{"formula": "cubic hafnium dioxide", "xc": "PBE", "ΔEf [eV atom⁻¹]": -3.54, "measured": "HfO2 (monoclinic, P21/c): formation enthalpy -1144.7 kJ/mol, or -3.9547 eV/atom (298 K)"}
{"formula": "cubic potassium tantalum oxide", "xc": "PET-MAD-S 1.6 (machine-learned potential)", "V/N [Å^3/atom]": 12.7, "measured": "volume 12.69 Å³/atom (298 K, diffraction)"}
{"formula": "trigonal NaBSe2", "sg": "No. 156", "xc": "PET-OMAD-S (machine-learned potential)", "c11 [GPa]": 38.68, "c12 [GPa]": 48.07, "c13 [GPa]": 23.84, "c33 [GPa]": 112.9, "c44 [GPa]": -17.11}
{"formula": "zinc blende Si0.5Sn0.5", "case": "+2% axial strain in the [111] direction", "xc": "rSCAN", "electron effective mass [m_e]": 0.14}
{"formula": "niobium disulphide", "case": "2D slab", "xc": "PBEsol", "work function φ [eV]": 6.09}
{"formula": "rhombohedral TiVC2", "sg": "No. 166", "xc": "PBE", "V/N [Å^3/atom]": 9.6}
{"formula": "orthorhombic AuGaAlSb3", "sg": "No. 44", "xc": "SevenNet-0 (machine-learned potential)", "V/N [Å^3/atom]": 30.5}
{"formula": "cubic scandium aluminate", "sg": "No. 221", "xc": "LDA", "calculated Eg^dir [eV]": 2.250}
{"formula": "monoclinic Si6C5Ge", "sg": "No. 8", "case": "external pressure of 8 GPa", "xc": "PET-OMAD-S (machine-learned potential)", "V/N [Å^3/atom]": 11.3}
{"formula": "MgScLuO4", "sg": "I4mm", "xc": "PBEsol", "theoretical density [g/cc]": 6.644, "average nearest-neighbor distance ⟨dNN⟩ [angstrom]": 1.922, "a-axis lattice constant [angstrom]": 3.718, "c [angstrom]": 11.14, "average distance from the Sc site to the atoms in its nearest-neighbour shell [angstrom]": 1.912}
{"formula": "CsCl-type thallous bromide", "sg": "No. 221", "xc": "LDA", "remark": "without LO-TO splitting", "highest-frequency Γ mode without LO–TO splitting [cm-1]": 47, "measured": "zone-centre TO phonon 43 cm⁻¹ (table mostly at 300 K)"}
{"formula": "ScGaN2O8", "sg": "P-4", "xc": "revPBE", "electron effective mass [m_e]": 3.30}
{"formula": "orthorhombic copper iron tin sulfide", "sg": "No. 42", "xc": "PBEsol", "ΔEf [eV atom⁻¹]": -0.36, "measured": "Cu2FeSnS4 (I-42m): formation enthalpy -417.3 kJ/mol (298.15 K, calorimetry of reaction from binary sulfides)"}
{"formula": "Nb2W2SSe7", "sg": "Pm", "case": "+2% biaxial strain in the (001) plane, other dimensions held", "xc": "PBE", "DOS within ~0.4 eV of EF [states/eV per atom]": 0.443}
{"formula": "GeSnO2", "sg": "P4/nmm", "case": "at 4 GPa", "xc": "rev-vdW-DF2", "volume change [%]": -8.819}
{"formula": "Hf3VO8", "sg": "P-4m2", "xc": "PBEsol", "largest local magnetic moment (spin contribution) [Bohr magnetons]": 1.044}
{"formula": "wurtzite GaAs", "sg": "P63mc", "case": "+4.5% shear strain between [11-20] and [1-100]", "xc": "r2SCAN", "calculated energy gap [eV]": 0.77, "measured": "unstrained GaAs (F-43m): band gap 1.42 eV (300 K, bulk)"}
{"formula": "Li2NiZrO4", "sg": "C2/m", "case": "-1.6% uniaxial strain along [010]", "xc": "PBE", "V/N [Å^3/atom]": 10.0}
{"formula": "tetragonal RuNiCu3", "sg": "No. 107", "case": "-0.8% (110) biaxial strain", "xc": "r2SCAN", "(110) out-of-plane strain [%]": 1.015}
{"formula": "lautite (CuAsS)", "case": "-1% (010) biaxial strain", "xc": "r2SCAN", "DOS within ~0.4 eV of EF [states/eV per atom]": 0.084, "E_strain [meV atom⁻¹]": 1.999, "direction-averaged in-plane stress σip (positive for tension) [GPa]": -1.486}
{"formula": "monoclinic MgZn6O7", "sg": "No. 12", "case": "-2.4% axial strain in the [010] direction", "xc": "PBEsol", "a-axis lattice constant [angstrom]": 13.28, "lattice parameter b [angstrom]": 2.946, "c [angstrom]": 7.433, "theoretical density [g/cc]": 6.522, "average nearest-neighbor distance ⟨dNN⟩ [angstrom]": 2.108, "distance from zinc to the closest atom in its first coordination shell [angstrom]": 2.110}
{"formula": "PbSnSeTe", "sg": "R3m", "xc": "PET-OMat-S (machine-learned potential)", "ΔEf [eV atom⁻¹]": -0.42}
{"formula": "tetragonal In2AlAs3", "sg": "No. 119", "xc": "PBE", "isotropic shear modulus μ (Hill approximation) [GPa]": 29.18, "VRH Young's modulus [GPa]": 74.17, "c11 [GPa]": 99.14, "c12 [GPa]": 22.70, "c13 [GPa]": 40.58, "c33 [GPa]": 79.32}
{"formula": "tetragonal CaSrHf2O6", "sg": "No. 123", "xc": "r2SCAN", "theoretical density [g/cc]": 7.062}
{"formula": "Ta2VMoS8", "sg": "Pmm2", "xc": "LDA", "DOS within ~0.4 eV of EF [states/eV per atom]": 0.539}
{"formula": "W2ZrS6", "sg": "P3m1", "xc": "PBE+D3(BJ)", "remark": "doubtful", "DOS within ~0.2 eV of EF [states/eV per atom]": 0.141}
{"formula": "willemite-II silicon nitride", "case": "external pressure of 5 GPa", "xc": "HSE06@PBE", "calculated Eg^dir [eV]": 5.752, "measured": "Si3N4 (cubic spinel, Fd-3m) at ambient pressure: band gap 4.8 eV (powder, soft X-ray absorption and emission spectroscopy)"}
{"formula": "NiTi", "sg": "P21/m", "case": "-4.5% biaxial strain in the (010) plane", "xc": "r2SCAN", "lowest zone-center optical phonon frequency (negative if imaginary) [cm-1]": 163.7}
{"formula": "rhombohedral Ca2Zn3Se2Te3", "sg": "No. 160", "xc": "r2SCAN", "ΔEf [eV atom⁻¹]": -1.05}
{"formula": "cubic ordered W0.5Mo0.5O3", "sg": "No. 225", "xc": "PBE", "ΔEf [eV atom⁻¹]": -2.01}
{"formula": "monoclinic ordered Mg0.125Zn0.875O", "sg": "No. 6", "case": "-1% axial strain in the [001] direction", "xc": "PBE", "electron effective mass [m_e]": 0.18}
{"formula": "cubic barium titanium oxide", "xc": "PBE", "isotropic shear modulus μ (Hill approximation) [GPa]": 107.9, "VRH Young's modulus [GPa]": 264.6, "c11 [GPa]": 278.6, "c12 [GPa]": 101.7, "c44 [GPa]": 123.3, "measured": "Young's modulus 120 GPa (cubic, ceramic, above Tc), C11 214 GPa (cubic), C12 140 GPa (cubic), C44 108 GPa (cubic, single crystal, paraelectric phase); BaTiO3 (P4mm): shear modulus 38 GPa (ceramic, 298 K, about 99% dense, ultrasonic)"}